First-principles data

| Formula | Space group | System | Theory | Remark | Result | experiment |
|---|---|---|---|---|---|---|
| ordered InP₀.₅As₀.₂₅Sb₀.₂₅ | P4̄m2 | at 2 GPa | GFN1-xTB (tight binding) | without LO-TO splitting | top optical phonon 349 cm-1 | - |
| WN | P63/mmc | -3% biaxial strain in the (0001) plane | r²SCAN | - | volume 9.7 Å³/atom | unstrained WN (P-6m2): volume 10.23 Å³/atom (diffraction) |
| NbWMo₂S₈ | P3m1 | -0.75% uniaxial strain along [1-100] | PBE+D3(BJ) | - | energy relative to the unstrained cell 0.690 meV/atom; uniaxial stress, positive in tension -1.556 GPa | - |
| Rb₂N₂O₃Se₂S | Pm | +1.6% biaxial strain in the (001) plane | PBE | doubtful | mean electron mass 1.32 m_e | - |
| Rb3PBr6 | Fm-3m | - | PBE | - | mean electron mass 0.51 m_e | - |
| La₃GeI₅ | P1̄ | - | PBEsol | - | volume 39.1 Å³/atom | - |
| Al4Se3S | P3m1 | - | PET-MAD-S 1.6+D3(BJ) (machine-learned potential) | without LO-TO splitting | top optical phonon 456 cm-1 | - |
| Li₂GeS₃ | Cc | +3.38% shear strain between [001] and [010] | PBE+D3(BJ) | - | calculated band gap 2.35 eV | - |
| SnHgSeTe | Pmm2 | -2% uniaxial strain along [001] | r²SCAN | - | density of states within about 0.2 eV of the Fermi level 0.186 states/eV per atom; mean Fermi velocity 7.225 10⁵ m/s; energy relative to the unstrained cell 0.639 meV/atom; uniaxial stress, positive in tension -0.407 GPa | - |
| Hf₃NiSi₄ | Pm | - | PBEsol | - | calculated band gap 0.00 eV | - |
| hexagonal NbB₂ | - | - | WC | - | density of states within about 0.2 eV of the Fermi level 0.342 states/eV per atom; mean Fermi velocity 8.162 10⁵ m/s | - |
| ordered InP₀.₈₇₅As₀.₁₂₅ | Fmm2 | -1% biaxial strain in the (001) plane | GFN1-xTB (tight binding) | - | energy relative to the unstrained cell 1.234 meV/atom; mean in-plane stress, positive in tension -0.747 GPa | - |
| YGaN₂ | I4₁/amd | - | LAK | - | calculated band gap 2.31 eV | - |
| NbV | Cmmm | - | PBE | without LO-TO splitting | top optical phonon 226 cm-1 | - |
| NbNiSi | F4̄3m | at 6 GPa | revPBE | - | calculated band gap 0.00 eV | - |
| Rb₄PtPdF₁₂ | R3̄m | at 1.5 GPa | PET-MAD-S 1.6+D3(BJ) (machine-learned potential) | - | volume 15.9 Å³/atom | - |
| Ag₂La₂Si₃O₁₀ | I4/mmm | on the lattice of Na2La2Si3O10 | r²SCAN | - | hole mass (harmonic mean over directions) 1.768 m_e | - |
| FeTaSe₄ | P6̄m2 | no spin | vdW-DF-cx | - | calculated band gap 0.00 eV | - |
| Be₃CaO₄ | Amm2 | - | PBEsol | - | calculated smallest direct gap 3.716 eV | - |
| ordered Al₀.₇₅Ga₀.₂₅N | Pm3̄m | at 12 GPa | PET-OMat-S (machine-learned potential) | - | lowest optical phonon at the zone centre (negative if imaginary) 222.0 cm⁻¹ | - |
| Si₂As₃PO₁₄ | P1 | - | PBEsol | - | hole mass (harmonic mean over directions) 2.356 m_e | - |
| RuCo | Cm | - | PET-OMat-S (machine-learned potential) | - | energy of formation 0.18 eV/atom | - |
| ordered In₀.₆₂₅Ga₀.₃₇₅Te₀.₃₇₅Se₀.₆₂₅ | Cm | - | SevenNet-l3i5+D3(BJ) (machine-learned potential) | - | shear modulus (Hill average) 10.28 GPa; Young's modulus (Hill average) 27.07 GPa; Poisson's ratio (Hill average) 0.316 | - |
| ordered InAs₀.₅Sb₀.₅ | Cc | - | LDA | doubtful: it includes the strain energy of another functional's geometry | energy relative to the P3m1 order -3.195 meV/atom | - |